Ca5Au4Ge (P4/mmm), (1 0 1) face, 10.4 Å film
functional: HSEsol
remark: doubtful: it includes the strain energy of another functional's geometry
E_surf: 0.94 J/m2

ZrP (zirconium monophosphide) (R3m), neutral vacant phosphorus site (VP) (site 2 of 2), 28-atom cell
functional: SG4
density of electronic states g(E) within roughly 0.4 eV on either side of the Fermi level: 0.396 states/eV per atom

In3Al2P4Sb (R3m)
functional: PET-OMAD-S (machine-learned potential)
elastic constant C44: 27.09 GPa
Poisson's ratio (Voigt–Reuss–Hill average): 0.292
H_V (empirical estimate): 4.600 GPa
isotropic aggregate V_P: 4.925 km s⁻¹
polycrystalline transverse sound velocity: 2.671 km s⁻¹
elastic-constant Debye temperature T_D: 303.2 K

AgAuB2O4 (C2)
functional: MACE-MPA-0+D3(BJ) (machine-learned potential)
ω_max(Γ) of the simulation cell: 1116 1/cm

Ti2CoZn (P4/mmm)
functional: DFT-PBEsol
E_f: -0.29 eV/atom

Ti2Co3Al3 (P4mm)
functional: HISS
density of electronic states g(E) within roughly 0.4 eV on either side of the Fermi level: 0.364 states/eV per atom

TiCo3 (P6_3/mmc)
functional: EAM (force field)
V/N: 12.6 Å^3/atom
measured: TiCo3 (Pm-3m): volume 11.80 Å³/atom (diffraction)

Fe5Si3 (P63/mcm)
functional: PBEsol+DMFT
maximum long-time d-shell magnetic moment in the paramagnetic phase: 0.906 μB
instantaneous d-shell moment (maximum over sites): 1.917 μB

Sr3ScTi2O9 (P-3m1), fluorine atom occupying an oxygen lattice site (FO) (next to 2 Ti), 1 in 18
functional: DFT-r2SCAN
unit-cell parameter a: 5.612 Å
c: 6.899 Å
avg. dopant–NN distance (2 neighbors): 2.171 Å
relative change in volume per atom: 0.304 %

Ag7Al (P4/mmm), Zn substituting for Al, 1 in 4
functional: DFT-r2SCAN
unit-cell parameter a: 4.084 Å
c: 8.124 Å
avg. dopant–NN distance (12 neighbors): 2.864 Å
relative change in volume per atom: -0.179 %

Zr2ZnIn (I4/mmm)
functional: r²SCAN+SOC
remark: doubtful: it includes the strain energy of another functional's geometry
E_f: -0.35 eV/atom

AlB2-type TiB2 (P6/mmm)
functional: DFT-PBEsol
E_f: -1.13 eV/atom
measured: formation enthalpy -324.1 kJ/mol (hexagonal)

Cd2SnSiO6 (R3), Ga substituting for Sn, 1 in 4
functional: DFT-PBEsol
net spin magnetisation per cell: 1 μB
largest atomic spin magnetic moment: 0.091 μB

Y5NiAu4 (P4/mmm)
functional: SevenNet-l3i5 (machine-learned potential)
remark: without LO-TO splitting
highest-frequency Γ mode without LO–TO splitting: 168 1/cm

Mn2FeSn (F-43m), (1 1 0) face, 6.3 Å film
functional: DFT-HSE06
calculated energy band gap: 0.00 eV

LaLuAl2O6 (P4/mmm)
functional: HISS
remark: doubtful: it includes the strain energy of another functional's geometry
excess enthalpy over a mechanical mixture of Pm-3m LaAlO3 and Pm-3m LuAlO3: 8.510 meV atom⁻¹

wurtzite-stannite copper zinc silicon selenide, chromium atom occupying a silicon lattice site (CrSi), 1 in 4
functional: DFT-PBEsol
substitution energy E_sub: 0.79 eV

YPd3Au4 (I4/mmm), (1 0 0) face, 4.1 Å film
functional: DFT-PBEsol
vacuum work function: 4.69 eV

Nb2WSi3C6 (P3m1), arsenic atom occupying a carbon lattice site (AsC) (site 1 of 6), 1 in 24
functional: vdW-DF2
density of electronic states g(E) within roughly 0.4 eV on either side of the Fermi level: 0.333 states/eV per atom

Cu2GeSe3 (Cmc21), (100) surface, 17.5 Å film
functional: MS-PBEl
calculated lowest direct band-gap energy E_dir: 0.416 eV
measured: bulk Cu2GeSe3 (Imm2): band gap 0.78 eV

K2CoS2 (Ibam)
functional: r²SCAN+rVV10
remark: not the ground state
largest atomic spin magnetic moment: 2.456 μB

Ba3Mg2Cu2Sb4 (P-3m1), neutral vacant barium site (VBa) (9-fold site), 44-atom cell
functional: PBEsol+U
calculated largest E_g near the Fermi energy: 0.216 eV
calculated E_LUMO − E_HOMO: 0.000 eV

La2Fe2CoPtB4 (C222)
functional: DFT (LDA)
E_f: -0.53 eV/atom

orthorhombic perovskite zinc metagermanate, molybdenum atom occupying a germanium lattice site (MoGe), 1 in 8
functional: DFT-HSE06
calculated largest E_g near the Fermi energy: 2.062 eV
calculated E_LUMO − E_HOMO: 2.062 eV
net spin magnetisation per cell: 2 μB
largest atomic spin magnetic moment: 1.219 μB